Calculated properties

Within rVV10, rhombohedral Ca2LaC2 (space group R-3m) is found to have a volume of 24 Å³ per atom. orthorhombic CaCoOS (space group Cmc21) (shear strain of +3% between the [010] and [100] directions) was studied in r²SCAN, where its mean distance to the nearest neighbour equals 2.071 Å, its shortest distance from Ca to its first shell of neighbours equals 2.267 Å and its longest distance from Ca to its first shell of neighbours equals 2.280 Å. L12 VCo3 was studied in r²SCAN, where its density of states within about 0.2 eV of the Fermi level equals 0.640 states/eV per atom and its mean Fermi velocity equals 3.142 10⁵ m/s. Within GGA-PBEsol, rhombohedral Sc2YAl2N5 (space group R3m) (ε_biax = -1.5% in the (0001) plane) (remark: without LO-TO splitting) is found to have a highest zone-center phonon of 710 cm⁻¹. Within r²SCAN, TaV2N (space group C2/m) is found to have a lattice constant a of 7.961 Å, a lattice constant b of 4.396 Å, a lattice constant c of 2.836 Å, a density of 9.992 g/cm³, a mean distance to the nearest neighbour of 2.012 Å and a β of the conventional cell of 96.34 °. Within r²SCAN, Li3Ga (space group Fm-3m) is found to have a density of states within about 0.2 eV of the Fermi level of 0.371 states/eV per atom, a mean Fermi velocity of 8.690 10⁵ m/s, a Drude plasma energy (mean over directions) of 6.916 eV and a resistivity times mean free path, ρλ (mean over directions) of 9.298 10⁻¹⁶ Ω m². Within SevenNet-0 (machine-learned potential), tetragonal TaAsO5 (space group P4/n) is found to have an elastic constant C44 of 47.98 GPa, a Poisson's ratio (Hill average) of 0.175, a longitudinal speed of sound in a polycrystal of 4.786 km/s, a transverse speed of sound in a polycrystal of 3.002 km/s and an elastic Debye temperature of 418.2 K. Within PBEsol+D3(BJ), monoclinic Au2ZnSiS2Te2 (space group C2) is found to have a calculated band gap of 1.1 eV. Within SevenNet-0 (machine-learned potential), stannite Cu2HgGeTe4 (space group I-42m) (remark: without LO-TO splitting) is found to have a highest zone-center phonon of 180 cm⁻¹. orthorhombic TaGe (space group Cmmm) was studied in rev-vdW-DF2, where its density of states within about 0.4 eV of the Fermi level equals 0.666 states/eV per atom. Within HSEsol, trigonal BaSi2 (space group P-3m1) is found to have a density of states within about 0.2 eV of the Fermi level of 0.224 states/eV per atom and a mean Fermi velocity of 6.122 10⁵ m/s. Within HSE, orthorhombic TaRuSi (space group Cmcm) (using the TaCoSi cell parameters) is found to have a calculated band gap of 0.0 eV. In experiments on unstrained TaRuSi (oI36, Ima2), the band gap is 0 eV (a metal, no gap). tetragonal TaAgAl2 (space group P4/mmm) was studied in r²SCAN, where its density of states within about 0.2 eV of the Fermi level equals 0.243 states/eV per atom, its mean Fermi velocity equals 6.306 10⁵ m/s, its Drude plasma energy (mean over directions) equals 4.400 eV, its Drude plasma energy (in the basal plane) equals 4.547 eV, its resistivity times mean free path, ρλ (mean over directions) equals 18.35 10⁻¹⁶ Ω m² and its resistivity times mean free path, ρλ (in the basal plane) equals 17.05 10⁻¹⁶ Ω m². Within r²SCAN, Tl2YbCl4 (space group I4/mmm) (on the lattice of Cs2YbCl4) (remark: without LO-TO splitting) is found to have a highest zone-center phonon of 243 cm⁻¹. monoclinic CaMgYWO6 (space group Cm) was studied in MACE-MPA-0 (machine-learned potential), where its lowest optical phonon at the zone centre (negative if imaginary) equals 100.0 cm⁻¹. tetragonal Zr4PdZn (space group P4/mmm) was studied in GGA-PBEsol, where its bulk modulus equals 120 GPa. Within PET-OMAD-S (machine-learned potential), φ-AgIn2 (ε_biax = -3% in the (110) plane) is found to have a lowest optical phonon at the zone centre (negative if imaginary) of 40.87 cm⁻¹. orthorhombic In3AlP3As (space group Amm2) (ε_biax = +1.2% in the (010) plane) was studied in HSE, where its calculated band gap equals 1.4 eV. KBaSF (space group P4/nmm) was studied in GGA-PBEsol, where its elastic Debye temperature equals 228.6 K. Within DFT-LDA, tetragonal Cu3In (space group I4/mmm) is found to have a calculated band gap of 0.0 eV. Within r²SCAN, orthorhombic ruthenium dinitride (RuN2) (space group Pnnm) (uniaxial strain ∥ [001]: +1.5%) is found to have a longest distance from N to its first shell of neighbours of 1.330 Å and a mean transverse strain of -0.282 %. tetragonal ScTi3Ag4 (space group I4mm) (using the Zr3ScAg4 cell parameters) was studied in SOGGA11, where its calculated band gap equals 0.0 eV. delafossite AgInO2 (space group R-3m) (+0.8% biaxial strain in the (11-20) plane) was studied in PBEsol+D3(BJ), where its volume equals 15 Å³ per atom. As measured, unstrained AgInO2 (R-3m) has a volume of 14.63 Å³/atom (diffraction). V2CdCl6 (space group C2/m) was studied in HSE06+D3(BJ) (remark: not the ground state), where its calculated band gap equals 3.4 eV.